First-principles data

compound  space group  system  theory  remark  result  experiment
brookite titanium dioxide  Pbca  -  DFT (r2SCAN)  -  static dielectric constant 62  static permittivity 78 (brookite)
Ag₂CdGeTeSe₃  Cm  electrons in the conduction band  HSE06+SOC  -  maximum S²σ/τ at 600 K for abs(S) ≥ 100 μV/K 3.3 ×10¹⁰ W/(m K² s); maximum S²σ/τ at 900 K for abs(S) ≥ 100 μV/K 6.8 ×10¹⁰ W/(m K² s)  -
PtAsS₄  C2/m  -  r2SCAN+rVV10  -  phonon free energy at 50 K 41 meV/atom; phonon free energy at 100 K 38 meV/atom; phonon free energy at 200 K 24 meV/atom; phonon free energy at 298 K 1 meV/atom; phonon free energy at 600 K -114 meV/atom; phonon free energy at 1000 K -324 meV/atom  -
YF₃ (yttrium fluoride)  Cmcm  -  hybrid DFT (HSE06)  -  ε_∞ 2.48; refractive index 1.57; birefringence Δn 0.066; optical reflectivity at photon energies below E_g 0.050; high-frequency polarizability α_∞ 3.77 Å³ per formula unit  YF3 (Pnma): electronic permittivity 2.289 (along a, 295 K, polarized infrared reflectance), refractive index 1.46 (at 2500 nm)
Zn₂TeSe  Cm  -  r2SCAN+rVV10 and r2SCAN  signs depend on the cell's orientation  piezoelectric polarisation per unit strain, e11 0.00 C/m²; piezoelectric polarisation per unit strain, e12 0.01 C/m²; piezoelectric polarisation per unit strain, e13 0.02 C/m²; piezoelectric polarisation per unit strain, e15 0.00 C/m²; piezoelectric polarisation per unit strain, e24 0.02 C/m²; piezoelectric polarisation per unit strain, e26 0.01 C/m²  -
Sr₂AlGeAs  P2₁/m  -  r2SCAN+rVV10 and r2SCAN  -  average ħω_LO 21 meV  -
Bi4SeS5  C2/m  -  r2SCAN+rVV10 and r2SCAN  -  electron Fröhlich coupling constant 0.792; electron polaron stabilization energy 19 meV; electron effective mass including polaronic renormalisation 0.26 m0; Fröhlich polaron coupling constant for holes 1.44; hole polaron stabilization energy 34 meV; polaron-renormalized hole effective mass 1.1 m0  -
Ba3SrMg2Si4O14  Cm  -  DFT (r2SCAN)  -  √⟨u²⟩ per Cartesian component for Ba at 0 K 0.037 angstrom; √⟨u²⟩ per Cartesian component for Sr at 0 K 0.041 angstrom; √⟨u²⟩ per Cartesian component for Mg at 0 K 0.050 angstrom; √⟨u²⟩ per Cartesian component for Si at 0 K 0.042 angstrom; √⟨u²⟩ per Cartesian component for O at 0 K 0.059 angstrom  -